Calculated properties

| Crystal | Space group | Method | Result | measured |
|---|---|---|---|---|
| CaGaMgZn2 | I-4m2, No. 119 | PET-MAD-S 1.6 (machine-learned potential) | shear modulus (Hill average) 22.48 GPa; Young's modulus (Hill average) 59.26 GPa; elastic constant C11 67.07 GPa; elastic constant C12 48.55 GPa; elastic constant C13 44.41 GPa; elastic constant C33 80.78 GPa | - |
| AlAs2B6P5 | R3m, No. 160 | PET-OMat-S (machine-learned potential) | shear modulus (Hill average) 87.99 GPa; Young's modulus (Hill average) 214.1 GPa; elastic constant C11 248.2 GPa; elastic constant C12 37.60 GPa; elastic constant C13 70.61 GPa; elastic constant C33 288.1 GPa | - |
| TaPt2 | I4/mmm | PET-OMAD-S (machine-learned potential) | shear modulus (Hill average) 64.34 GPa; Young's modulus (Hill average) 178.0 GPa; elastic constant C11 300.0 GPa; elastic constant C12 286.8 GPa; elastic constant C13 165.3 GPa; elastic constant C33 461.4 GPa | - |
| CdHgMgSe3 | Cm, No. 8 | PET-MAD-S 1.6+D3(BJ) (machine-learned potential) | shear modulus (Hill average) 15.05 GPa; Young's modulus (Hill average) 40.98 GPa; Poisson's ratio (Hill average) 0.361; longitudinal speed of sound in a polycrystal 3.477 km/s; transverse speed of sound in a polycrystal 1.621 km/s; elastic Debye temperature 179.5 K | - |
| Fe5Zr | F-43m, No. 216 | EAM (force field) | shear modulus (Hill average) 88.19 GPa; Young's modulus (Hill average) 231.3 GPa; elastic constant C11 296.9 GPa; elastic constant C12 158.1 GPa; elastic constant C44 103.5 GPa; highest zone-centre vibration of the computed cell 471.2 cm⁻¹ | - |
| Cd5PbS4Te2 | P1, No. 1 | PET-OMAD-S (machine-learned potential) | shear modulus (Hill average) 9.98 GPa; Young's modulus (Hill average) 27.85 GPa; highest zone-centre vibration of the computed cell 288.9 cm⁻¹; energy of mixing from PbCd5S6 and PbCd5Te6 in the R3 structure 3.074 meV/atom; Poisson's ratio (Hill average) 0.396; longitudinal speed of sound in a polycrystal 3.236 km/s | - |
| MgZr3 | Cmcm | PET-MAD-S 1.6 (machine-learned potential) | shear modulus (Hill average) 28.13 GPa; Young's modulus (Hill average) 74.32 GPa; Poisson's ratio (Hill average) 0.321; longitudinal speed of sound in a polycrystal 4.449 km/s; transverse speed of sound in a polycrystal 2.284 km/s; elastic Debye temperature 268.0 K | - |
| CsCl-type CsI | Pm-3m, No. 221 | DFT-LDA | shear modulus (Hill average) 9.99 GPa; Young's modulus (Hill average) 25.03 GPa; elastic constant C11 29.37 GPa; elastic constant C12 10.56 GPa; elastic constant C44 10.41 GPa | shear modulus 7.1 GPa (cubic, 293 K, polycrystal average from single-crystal data), Young's modulus 18 GPa, C11 24.46 GPa (CsCl type, single crystal, 298 K, adiabatic), C12 6.7 GPa (single crystal, 298 K, adiabatic), C44 8.25 GPa (single crystal, 4.2 K) |
| TiAlCo4 | F-43m | MACE-MPA-0 (machine-learned potential) | shear modulus (Hill average) 71.97 GPa; Young's modulus (Hill average) 192.1 GPa; elastic constant C11 268.8 GPa; elastic constant C12 155.6 GPa; elastic constant C44 84.51 GPa; Poisson's ratio (Hill average) 0.334 | - |
| CsLaO6Ti2 | C2/m, No. 12 | SevenNet-0 (machine-learned potential) | shear modulus (Hill average) 35.34 GPa; Young's modulus (Hill average) 93.37 GPa; Poisson's ratio (Hill average) 0.321; longitudinal speed of sound in a polycrystal 5.578 km/s; transverse speed of sound in a polycrystal 2.862 km/s; elastic Debye temperature 365.2 K | - |
| CaHg4S3Te2 | R3m, No. 160 | PET-MAD-S 1.6 (machine-learned potential) | shear modulus (Hill average) 7.46 GPa; Young's modulus (Hill average) 21.09 GPa; elastic constant C11 57.30 GPa; elastic constant C12 32.33 GPa; elastic constant C13 27.48 GPa; elastic constant C33 77.05 GPa | - |
| AuLiO4Sr2 | P4/mmm, No. 123 | PET-OMat-S+D3(BJ) (machine-learned potential) | shear modulus (Hill average) 47.62 GPa; Young's modulus (Hill average) 122.1 GPa; elastic constant C11 234.3 GPa; elastic constant C12 59.96 GPa; elastic constant C13 29.14 GPa; elastic constant C33 158.4 GPa | - |
| Cl6CoSn | R-3, No. 148 | r2SCAN meta-GGA | shear modulus (Hill average) 22.63 GPa; Young's modulus (Hill average) 55.24 GPa; elastic constant C11 54.07 GPa; elastic constant C12 12.01 GPa; elastic constant C13 24.08 GPa; elastic constant C33 78.02 GPa | - |
| Cd2HgSSe2 | P3m1, No. 156 | Stillinger-Weber (force field) | shear modulus (Hill average) 29.08 GPa; Young's modulus (Hill average) 74.24 GPa; elastic constant C11 97.26 GPa; elastic constant C12 35.67 GPa; elastic constant C13 32.95 GPa; elastic constant C33 100.8 GPa | - |
| CaRh3GaGe | P-6m2 | HSE06 hybrid DFT | shear modulus (Hill average) 79.17 GPa; Young's modulus (Hill average) 200.9 GPa; elastic constant C11 220.6 GPa; elastic constant C12 74.74 GPa; elastic constant C13 108.9 GPa; elastic constant C33 311.9 GPa | - |
| AgAuCuTaTe4 | P222, No. 16 | PET-MAD-S 1.6 (machine-learned potential) | shear modulus (Hill average) 13.83 GPa; Young's modulus (Hill average) 35.56 GPa; Poisson's ratio (Hill average) 0.285; longitudinal speed of sound in a polycrystal 2.514 km/s; transverse speed of sound in a polycrystal 1.378 km/s; elastic Debye temperature 146.9 K | - |